DFT results

PBEsol predicts that cubic Cu₃Ni (Fm3̄m) (remark: doubtful: the cell is unstable against strain in DFT) has an elastic constant C11 of 166.5 GPa, an elastic constant C12 of 186.0 GPa and an elastic constant C44 of 132.5 GPa.
GW (G0W0@r2SCAN) predicts that trigonal Ba₃Mg₂Cu₂Bi₄ (P3̄m1) has a calculated smallest direct gap of 0.297 eV.
r2SCAN+SOC predicts that orthorhombic ordered TlAuSe₀.₅Te₀.₂₅S₀.₂₅ (Imm2) has a volume of 29.8 Å³ per atom.
r2SCANh predicts that Cu2InGaSe4 (I-42m) (on the lattice of Cu2InGaS4) has a calculated band gap of 1.29 eV.
B3PW91 gives Sc2GeSb2Te7 (P-3m1) (-1% biaxial strain in the (0001) plane) a calculated smallest direct gap of 1.308 eV.
When unstrained HgTe (F-43m) is measured, the volume is 33.85 Å³/atom (diffraction). r2SCAN+D3(BJ)+SOC gives zinc blende HgTe (+1% biaxial strain in the (110) plane) a volume of 34.8 Å³ per atom.
r2SCAN+SOC predicts that rhombohedral Ta₅C₂Ge₂Sn (R3m) has a density of states within about 0.2 eV of the Fermi level of 0.618 states/eV per atom.
GAM gives RbBaSb (P63/mmc) (remark: without LO-TO splitting) a highest zone-center phonon frequency of 89 cm⁻¹.
HSE06 gives hexagonal Y₃AgAl₃Si₂ (P6̄2m) a volume of 19.9 Å³ per atom.
PBEsol gives tetragonal MgGeAs₂ (I4̄2d) (at 2 GPa) a calculated band gap of 0.85 eV.
GLLB-SC gives monoclinic AsSI (C2/m) a hole mass (harmonic mean over directions) of 0.548 m_e.
WC predicts that B2 VRu (Pm3̄m) has a density of states within about 0.2 eV of the Fermi level of 1.664 states/eV per atom and a mean Fermi velocity of 3.012 10⁵ m/s.
LDA gives stannite Cu2CdSnS4 (I-42m) a lowest optical phonon at the zone centre (negative if imaginary) of 60.46 cm⁻¹.
HSE06 gives Cs2CaMnBr6 (P-3m1) a net magnetic moment of 0.50 μB per atom.
LDA predicts that monoclinic ordered In₀.₅Al₀.₅Te (Cc) (remark: doubtful: it includes the strain energy of another functional's geometry) has a formation energy of -0.32 eV per atom.
MACE-MPA-0 (machine-learned potential) gives tetragonal YZnSn₂ (P4/nmm) (+1% biaxial strain in the (001) plane) (remark: without LO-TO splitting) a highest zone-center phonon frequency of 163 cm⁻¹.
SOGGA predicts that cubic CrMn₂Ga (Fm3̄m) (+1.2% biaxial strain in the (001) plane) (remark: doubtful) has a volume of 11.4 Å³ per atom.
AM05 predicts that tetragonal SrZrPd₂ (P4/mmm) has a formation energy of -0.55 eV per atom.
LDA gives MgZr3N (Pm-3m) a volume of 17.6 Å³ per atom.
PBEsol gives cubic NaAg₃HfSe₄ (P4̄3m) a bulk modulus of 36 GPa.
r2SCAN gives orthorhombic ordered Ga₀.₇₅Al₀.₂₅Sb₀.₂₅As₀.₇₅ (Pmm2) a calculated smallest direct gap of 0.821 eV.
Experimentally, TiZnAl2 (alloy, Pm-3m) has a formation enthalpy of -0.3628 eV/atom (300 K, direct drop calorimetry). PBEsol gives TiZnAl2 (I4/mmm) a formation energy of -0.25 eV per atom.
PBEsol gives orthorhombic PtNiCu₂Al₄ (Pmmm) a density of states within about 0.2 eV of the Fermi level of 0.235 states/eV per atom, a shear modulus (Hill average) of 62.80 GPa, a Young's modulus (Hill average) of 166.3 GPa, a Poisson's ratio (Hill average) of 0.324, a longitudinal speed of sound in a polycrystal of 5.556 km/s and a transverse speed of sound in a polycrystal of 2.833 km/s.
r2SCAN gives tetragonal LaSeF a mean electron effective mass of 0.47 electron masses.